Computed values

Q: What does PBEsol+D3(BJ) give for AlSrF6 in Fm-3m (ε_biax = +1.2% in the (001) plane)?
A: The V/N is 19 Å^3/atom.

Task: estimate the r²SCAN result for AlGa2ZnCa in F222.
Answer: V/N 19 Å^3/atom

Task: estimate the PBEsol result for Al2Ga3InSb6 in P3m1.
Answer: V/N 30 Å^3/atom

Q: What does r2SCAN+D3(BJ) give for CdPSeTe2 in C2/m?
A: The V/N is 29 Å^3/atom.

Task: estimate the r²SCAN result for rock-salt CaSe.
Answer: V/N 26 Å^3/atom

Task: estimate the LDA result for CNH6F in R3m.
Answer: V/N 8 Å^3/atom

Q: What does rVV10 give for Sb2S2Se in R-3m?
A: The V/N is 26 Å^3/atom.

Q: What does M06-SX give for AlLa3S in Pm-3m?
A: The V/N is 33 Å^3/atom.

Q: What does r²SCAN give for AlIn2ScO6 in C2/m?
A: The V/N is 11 Å^3/atom.

Q: What does TM give for GeSi5C5Sn in P3m1?
A: The V/N is 12 Å^3/atom.

Task: estimate the r²SCAN result for Cu2BaO3 in Cmmm.
Answer: V/N 15 Å^3/atom

Q: What does PET-MAD-S 1.6 (machine-learned potential) give for In2GaAlAs4 in Pmm2?
A: The V/N is 26 Å^3/atom.

Q: What does HSE06 give for ScNaSSe in P3m1?
A: The V/N is 24 Å^3/atom.

Q: What does rev-vdW-DF2 give for Sc2Te3 in P-3m1?
A: The V/N is 30 Å^3/atom.
Experimentally, Sc2Te3 (Fddd) has a volume of 29.41 Å³/atom (298 K, diffraction).

Task: estimate the HSE06 result for InB3Sb2As2 in Amm2.
Answer: V/N 19 Å^3/atom

Q: What does r2SCAN+rVV10 give for ZrWS3Se in P3m1?
A: The V/N is 21 Å^3/atom.

Q: What does WC give for CdHg3Se3Te in R3m?
A: The V/N is 30 Å^3/atom.

Q: What does r2SCAN+D3(BJ) give for tetradymite-type Sb2SeTe2 in R-3m?
A: The V/N is 31 Å^3/atom.
Measurements on Sb2SeTe2 (R-3m) find a volume of 30.32 Å³/atom (302 K, diffraction).

Q: What does SevenNet-0 (machine-learned potential) give for Y4Al3GaO12 in P-1?
A: The V/N is 11 Å^3/atom.

Q: What does r²SCAN give for IrCsS2 in P63/mmc?
A: The V/N is 22 Å^3/atom.

Q: What does PBEsol give for ordered In0.2Al0.8N in I-4?
A: The V/N is 11 Å^3/atom.

Task: estimate the rev-vdW-DF2 result for W2Re2TeSSe6 in Pm.
Answer: V/N 21 Å^3/atom

Task: estimate the HSE06 result for CoSb3 in Im-3 (at 0.5 GPa).
Answer: V/N 23 Å^3/atom
In the lab, CoSb3 (Im-3) at ambient pressure shows a volume of 23.05 Å³/atom (diffraction).

Task: estimate the r²SCAN result for ScYLa2 in Pmmm.
Answer: V/N 33 Å^3/atom